Task: estimate the GGA-PBEsol result for YScAl2N4 [Pmmm].
Answer: lattice parameter along the a axis 3.122 Å, lattice constant b 4.454 Å, c-axis lattice parameter 6.275 Å, crystal density 4.640 g/cm^3 and mean nearest-neighbour (NN) spacing 2.175 Å

Q: What does GGA-PBE give for B1 tantalum monocarbide?
A: The crystal density is 14.26 g/cm^3, the mean nearest-neighbour (NN) spacing is 2.239 Å, the lattice parameter along the a axis is 4.479 Å and the ⟨dNN⟩ (Ta site, 6-fold coordination) is 2.239 Å.
In the lab, TaC (Fm-3m) shows a density of 14.5 g/cm³ (NaCl type, X-ray density) and a = 4.455 Å (face-centred cubic).

Q: What does MACE-MPA-0 (machine-learned potential) give for RbOs2Se6 [Fd-3m]?
A: The cell volume per atom is 28.0 Å3/atom.

Q: What does DFT-LDA give for PbSiP2 [P3m1] (+1.6% biaxial strain in the (0001) plane, other dimensions held)?
A: The calculated electronic band gap is 0.17 eV.

Q: What does PET-OMAD-S (machine-learned potential) give for cubic SnSi7 [P-43m]?
A: The compression modulus is 80 GPa.

Task: estimate the DFT-LDA result for B2 ZrRu [Pm-3m].
Answer: cell volume per atom 16.4 Å3/atom
Experiment gives it a volume of 17.16 Å³/atom (diffraction).

Q: What does GFN1-xTB (tight binding) give for monoclinic AlGa3N4 [Cm]?
A: The cell volume per atom is 12.8 Å3/atom.

Q: What does GGA-PBE give for orthorhombic CdZn3O4 [Amm2]?
A: The ΔHf is -1.28 eV per atom.

Task: estimate the HSE result for cubic perovskite BZO (at 1.5 GPa).
Answer: calculated electronic band gap 4.69 eV
Experiment gives BaZrO3 (perovskite, Pm-3m) at ambient pressure a band gap of 5.0 eV (powder, optical spectroscopy).

Q: What does HSE06@PBE give for orthorhombic boron nitride (BN) [Fmm2]?
A: The calculated minimum direct band gap is 5.928 eV.
As measured, BN (hexagonal (h-BN), P63/mmc) has a smallest direct gap of 6.45 eV (film, doped, 300 K, photocurrent excitation spectroscopy).

Task: estimate the GGA-PBE result for trigonal MnZnO2 [P3m1] (-3% biaxial strain in the (0001) plane).
Answer: magnetization M 1.24 Bohr magnetons per atom

Q: What does PBE+D3(BJ) give for hexagonal WMo3S8 [P-6m2]?
A: The lattice parameter along the a axis is 3.150 Å, the c-axis lattice parameter is 24.17 Å, the crystal density is 5.823 g/cm^3 and the mean nearest-neighbour (NN) spacing is 2.402 Å.

Q: What does GGA-PBE give for MgZr [P-6m2]?
A: The cell volume per atom is 22.3 Å3/atom.

Q: What does PET-OMat-S (machine-learned potential) give for cubic AgCu2Al [F-43m]?
A: The lowest zone-centre optic mode frequency (negative when imaginary) is 130.1 1/cm.

Q: What does GGA-PBE give for orthorhombic HfIr3Rh3As4 [Amm2] (+1% biaxial strain in the (100) plane)?
A: The strain perpendicular to the (100) plane is -1.296 %.

Q: What does DFT-LDA give for a freestanding sheet of Tl2ClI (remark: doubtful)?
A: The electron affinity is 2.98 eV.

Q: What does DFT-LDA give for α-LiFeO2-type lithium indium oxide (+3.6% biaxial strain in the (001) plane)?
A: The cell volume per atom is 11.0 Å3/atom.

Task: estimate the B3PW91 result for zinc blende gallium antimonide [F-43m].
Answer: calculated minimum direct band gap 0.633 eV
Experimentally, it has a band gap of 0.72 eV (zinc blende, 300 K, optical absorption).

Task: estimate the PBE+D3(BJ) result for trigonal In2SeS [P-3m1] (-0.5% biaxial strain in the (0001) plane).
Answer: cell volume per atom 27.4 Å3/atom

Q: What does PET-OMat-S (machine-learned potential) give for monoclinic CdMgSSe [Cm] (remark: without LO-TO splitting)?
A: The maximum zone-center phonon frequency (no LO-TO splitting) is 330 1/cm.

Task: estimate the PET-OMAD-S+D3(BJ) (machine-learned potential) result for monoclinic TeSe5 [C2] (C2 order with 33% unlike pairs).
Answer: cell volume per atom 23.6 Å3/atom

Q: What does r²SCAN give for rhombohedral HfWCN [R3m]?
A: The calculated electronic band gap is 0.00 eV.

Q: What does GGA-PBEsol give for hexagonal lanthana [P-3m1] (+0.75% biaxial strain in the (10-10) plane) (remark: doubtful)?
A: The electron effective mass m* is 1.30 m₀.

Task: estimate the HSE06@PBE result for cubic cesium hydride (CsH) [Pm-3m].
Answer: calculated minimum direct band gap 3.640 eV
Measurements on CsH (Fm-3m) find a band gap of 4.4 eV (at zero pressure).

Q: What does PET-OMAD-S (machine-learned potential) give for rhombohedral HgCdSTe [R3m] (-0.75% biaxial strain in the (10-10) plane)?
A: The elastic strain energy is 0.738 meV atom⁻¹ and the average in-plane stress (tensile positive) is -0.527 GPa.

Q: What does DFT-LDA give for tetragonal bismuth (Bi) [I4_1/amd]?
A: The cell volume per atom is 31.7 Å3/atom.
In experiments on Bi (R-3m), the volume is 35.39 Å³/atom (diffraction).

Q: What does GGA-PBE give for cubic NaLiSiH6 [F-43m]?
A: The ΔHf is -0.08 eV per atom.

Task: estimate the r²SCAN result for Pt6GeSi2 [P-6].
Answer: density of electronic states g(E) within roughly 0.2 eV on either side of the Fermi level 0.190 states/eV per atom

Task: estimate the GGA-PBE result for monoclinic K6TaNbO16 [C2].
Answer: cell volume per atom 16.0 Å3/atom

Q: What does SevenNet-l3i5 (machine-learned potential) give for monoclinic GeHfO4 [P2_1/m] (remark: doubtful)?
A: The cell volume per atom is 18.1 Å3/atom.
As measured, GeHfO4 (I41/a) has a volume of 10.34 Å³/atom (diffraction).

Task: estimate the revPBE result for monoclinic FeNiO2 [C2/m] (+2% biaxial strain in the (100) plane).
Answer: cell volume per atom 10.0 Å3/atom

Task: estimate the PW91 result for tetragonal HfTaC2 [P4/mmm].
Answer: ΔHf -0.85 eV per atom